CaCN<sub>2</sub> (R-3m, #166) by an estimate of Ce³⁺'s light (r²SCAN+U ΔSCF and a learned potential's force constants) -> estimated Stokes shift of Ce³⁺ 0.16 eV, estimated width of each of Ce³⁺'s two emission bands at 300 K 171 meV
V<sub>2</sub>O<sub>5</sub>·3H<sub>2</sub>O (P1, #1) by r²SCAN+rVV10 -> volume 9.7 Å³/atom
HfPtSr<sub>2</sub>O<sub>6</sub> (P2<sub>1</sub>/c, #14) by DFT-r2SCAN -> density 8.27 g/cm³, energy above competing phases -16 meV/atom, cohesive energy 5.97 eV/atom
Ni<sub>3</sub>GeTe<sub>2</sub>(0001) surface (P6<sub>3</sub>/mmc, #194) by RPBE -> adsorption energy of CO by RPBE -0.01 eV
Bi<sub>4</sub>Pd<sub>3</sub>La<sub>3</sub>(211) surface (I-43d, #220) by r²SCAN+rVV10 -> surface energy 1.03 J/m2
ordered Rb<sub>1.5</sub>Li<sub>1.5</sub>FeF<sub>6</sub> (Ia-3d, #230) by r²SCAN+U -> bulk modulus 45 GPa
PtSrO<sub>3</sub> (Pnma, #62) by DFT-HSE06 -> calculated band gap 2.94 eV
CuTi<sub>3</sub>O(130) surface (Cmcm, #63) by DFT-r2SCAN -> work function 3.83 eV